Experimentally, LiPF6 (R-3) has a formation enthalpy of -2296 kJ/mol (298.15 K). At the DFT (PBEsol) level, cubic lithium hexafluorophosphate (LiPF6) (space group No. 225) shows a ΔE_f of -2.79 eV per atom.